1. In3PtPd2Ti3 (P-62m), ε = +3.6% along [0001], all other strain components zero: HISS net magnetic moment μ 0.41 Bohr magnetons per atom
2. CoCsS2 (Immm), ε_biax = -0.75% in the (100) plane: PBEsol net magnetic moment μ 0.14 Bohr magnetons per atom
3. CuMnCeGe2 (I-4m2): PBEsol (remark: doubtful) net magnetic moment μ 0.73 Bohr magnetons per atom
4. RuCo2NiGe2 (P3m1): HSE03 net magnetic moment μ 0.65 Bohr magnetons per atom
5. Ir2FeMo (Pmmm), in the CrFeIr2 lattice: rSCAN net magnetic moment μ 0.70 Bohr magnetons per atom
6. CoMn2Ge (P4/mmm), ε_biax = +3% in the (001) plane: LDA net magnetic moment μ 1.51 Bohr magnetons per atom; vs experimental value: unstrained CoMn2Ge (F-43m): saturation moment per atom = 0.7475 μB (polycrystal, 5 K, SQUID)
7. VTlAgF6 (F-43m), ε_biax = -3% in the (111) plane: r2SCAN net magnetic moment μ 0.11 Bohr magnetons per atom
8. Ga2Fe6N (P4/mmm), ε_biax = +0.8% in the (001) plane: PBEsol net magnetic moment μ 1.01 Bohr magnetons per atom
9. TaFePb2O6 (P4/mmm), ε_biax = -2.4% in the (110) plane: OFR2 (remark: not the ground state) net magnetic moment μ 0.39 Bohr magnetons per atom
10. GaMn2Ta (Fm-3m): WC net magnetic moment μ 0.50 Bohr magnetons per atom
11. Mn2GeBr6 (P-31c): r2SCAN+rVV10 net magnetic moment μ 1.11 Bohr magnetons per atom
12. CoBaSeSO8 (Cm), 120° magnetic spiral: PBEsol net magnetic moment μ 0.00 Bohr magnetons per atom
13. Tl2IrSbO8 (Cmmm): SCAN+rVV10 net magnetic moment μ 0.15 Bohr magnetons per atom
14. VTa2HfO8 (C222), under 12 GPa: LDA net magnetic moment μ 0.21 Bohr magnetons per atom
15. HgMn3S2Se2 (R3m): r2SCAN net magnetic moment μ 1.88 Bohr magnetons per atom
16. Pd8Co2Mn (C2/m): PBEsol net magnetic moment μ 0.94 Bohr magnetons per atom